Simulation summary

1. Fe3Si (space group Fm-3m): MS2 unit-cell parameter a 5.547 Å; vs measured: a = 5.64 Å
2. delta-MoN (space group P63mc): optB88-vdW aggregate shear modulus 205 GPa, isotropic Young's modulus 512 GPa, isotropic Poisson's ratio 0.246, single-crystal elastic constant C11 531 GPa, single-crystal elastic constant C12 197 GPa, single-crystal elastic constant C13 221 GPa; vs measured: shear modulus 190 GPa (ultrasonic sound velocities)
3. K2ZnSn2Se6 (space group P4/ncc): optB88-vdW unit-cell parameter a 8.194 Å, unit cell dimension c 19.803 Å; vs measured: a = 8.151, c = 19.57 Å (293 K, diffraction)
4. YAG (Al5Y3O12): DFT (r2SCAN) optical dielectric constant 3.39; vs measured: electronic permittivity 3.5 (garnet)